First-principles data

We ran PET-MAD-S 1.6 (machine-learned potential) on SrAu₂SnSe₄ (#23) (remark: doubtful: it relaxed to a cell whose proportions differ from the given one's by over 8%) and found that its volume is 28 Å³/atom.

We ran GGA-PBEsol on K4BeP2 (R-3m) and found that its volume is 31 Å³/atom. In the lab, K4BeP2 (R-3m) shows a volume of 32.36 Å³/atom (diffraction).

When La₈Al₂Ge (#12) is calculated with r²SCAN, the volume is 31 Å³/atom.

We ran GGA-PBEsol on BaRhB (#129) and found that its volume is 24 Å³/atom.

We ran r²SCAN on Ba3Sr3Ca (P63/m) and found that its volume is 58 Å³/atom.

We ran rVV10 on MoReS₃Se (#8) and found that its volume is 19 Å³/atom.

When TiNb (#123) is calculated with GGA-PBEsol, the volume is 17 Å³/atom.

When Mg₃ZnAl₃ (#176) is calculated with PET-MAD-S 1.6 (machine-learned potential), the volume is 18 Å³/atom.

When HfSnS₄ (#74) is calculated with GGA-PBEsol, the volume is 23 Å³/atom.

We ran GGA-PBEsol on Pt4Ni3PdGe4 (I-42m) and found that its volume is 14 Å³/atom.

When La₃B₄ (#71) is calculated with PET-OMAD-S (machine-learned potential), the volume is 19 Å³/atom.

When AuRhGeSe₄ (#74) is calculated with HSE, the volume is 21 Å³/atom.